Calculated properties

DFT-PBEsol run on GaInSb2Te6, sheet (remark: doubtful: the gap is so narrow that the bands may be crossed or inverted) finished: calculated minimum vertical band gap = 0.303 eV
HSE06@PBE run on ZnCdTeSe in R3m, rhombohedral, shear strain of +1.2% between the [1-100] and [0001] directions finished: calculated minimum vertical band gap = 1.538 eV
DFT (LDA) run on Cr4InAgSe8 in F-43m, cubic finished: calculated band gap = 0.0 eV
WC run on KLaTi2O6 in P4/mmm (remark: doubtful: it includes the strain energy of another functional's geometry) finished: configurational energy (Amm2 ordering taken as zero) = 17.89 meV per atom
DFT-r2SCAN run on layered TiLiO2, lattice parameters set to LiMoO2 values finished: density of states within about 0.2 eV of the Fermi energy = 0.303 states/eV per atom, avg. Fermi velocity v_F = 4.812 10⁵ m/s
HSE06@PBE run on β-Pb3P2O8, ε_biax = +2% in the (11-20) plane finished: calculated minimum vertical band gap = 4.702 eV
DFT-r2SCAN run on AlGaMg3O6 in R3m, rhombohedral, uniaxially strained by +0.5% along [0001] finished: ⟨ε_⊥⟩ = -0.119 %
r2SCAN+rVV10 run on In3Te2S in I4/mmm, tetragonal, P = 3 GPa finished: calculated band gap = 0.0 eV
DFT-r2SCAN run on GaIn2Y3N6 in P4mm, tetragonal finished: atomic volume = 13 Å3/atom
MACE-MPA-0 (machine-learned potential) run on SnAl2MgO6 in R32, rhombohedral (remark: without LO-TO splitting) finished: top zone-centre optical mode = 705 cm^-1
DFT-PBE run on RuNi6Al in P4/mmm finished: unit-cell edge length a = 5.066 Å, lattice constant c = 3.611 Å, crystal density = 8.606 g/cm^3, average nearest-neighbour interatomic distance = 2.532 Å
PET-OMAD-S (machine-learned potential) run on barium zirconium trisulfide in Pnma, orthorhombic, lattice parameters set to BaZrSe3 values finished: B_0 = 30 GPa
DFT (LDA) run on In2GeSiO7 in Cm, monoclinic finished: calculated minimum vertical band gap = 2.338 eV
HSE06@PBE run on SnGeSi4 in Imm2, +0.5% biaxial strain in the (001) plane finished: calculated minimum vertical band gap = 0.814 eV
DFT-r2SCAN run on L10 PtNi finished: density of states within about 0.2 eV of the Fermi energy = 0.998 states/eV per atom, avg. Fermi velocity v_F = 4.267 10⁵ m/s, DOS spin polarization near E_F = -61.23 %, isotropic shear modulus μ (Hill approximation) = 101.3 GPa, isotropic Young's modulus in the Voigt–Reuss–Hill (VRH) scheme = 265.6 GPa, C11 = 384.3 GPa
PET-OMat-S (machine-learned potential) run on LuAgK2Cl6 in Fm-3m, cubic, P = 1 GPa finished: atomic volume = 29 Å3/atom
DFT-PBE run on Co2Si-type dinickel germanide, ε_biax = +0.75% in the (010) plane finished: unit-cell edge length a = 5.197 Å, lattice constant b = 3.809 Å, lattice constant c = 7.328 Å, crystal density = 8.701 g/cm^3, average nearest-neighbour interatomic distance = 2.392 Å, distance from nickel to the closest atom in its first coordination shell = 2.376 Å
DFT-PBEsol run on B2 MnNi in Pm-3m, cubic finished: atomic volume = 12 Å3/atom; vs measured: volume = 13.23 Å³/atom (diffraction)
DFT-HSE06 run on ZrHf2Se6 in P-3m1, trigonal, ε_biax = -3% in the (0001) plane (remark: doubtful: the step to a band edge, which was taken from another method's bands, may not hold here) finished: calculated minimum vertical band gap = 1.512 eV
DFT-PBE run on BaSrScTaO6 in P42/mmc (remark: doubtful) finished: directional harmonic mean hole mass ⟨1/m_h*⟩⁻¹ = 1.281 mₑ
DFT-HSE06 run on PbBaPBr in Pmm2, orthorhombic finished: calculated minimum vertical band gap = 1.636 eV
DFT-PBEsol run on Al2NP in R3m, rhombohedral, +2% axial strain along [1-100] at fixed cross-section finished: calculated band gap = 0.0 eV
PBE+D4 run on Al2SeS in P-6m2, hexagonal (remark: without LO-TO splitting) finished: top zone-centre optical mode = 488 cm^-1
HSE06@PBE run on In2Ga4P5As in Cm, -2.4% uniaxial strain along [100] finished: calculated minimum vertical band gap = 1.491 eV
PET-OMat-S (machine-learned potential) run on Ga10Co2ScY in Pmmm, orthorhombic finished: softest optical mode frequency at q = 0 (negative if unstable) = 51.47 cm^-1
DFT (LDA) run on Sn2GeSeTe2 in P3m1 finished: atomic volume = 28 Å3/atom
HSE06@PBE run on AlIn2P3 in P3m1, trigonal finished: calculated band gap = 1.8 eV
DFT-PBEsol run on FeCo in Pm-3m, cubic, uniaxially strained by +2% along [111] finished: atomic volume = 11 Å3/atom; vs measured: unstrained FeCo (Pm-3m): volume = 11.66 Å³/atom (diffraction)
DFT-r2SCAN run on WMo3 in P2/m, -2.4% uniaxial strain along [001] (remark: doubtful) finished: strain energy = 10.64 meV per atom
DFT-PBEsol run on PbMgN2 in R-3m, rhombohedral finished: atomic volume = 12 Å3/atom
LAK run on PdPt3Ge4 in Pm, monoclinic, uniaxially strained by +2% along [010] finished: density of states within about 0.2 eV of the Fermi energy = 0.238 states/eV per atom
DFT-PBE run on Ag2Br3 in R-3c finished: formation enthalpy = -0.4 eV per atom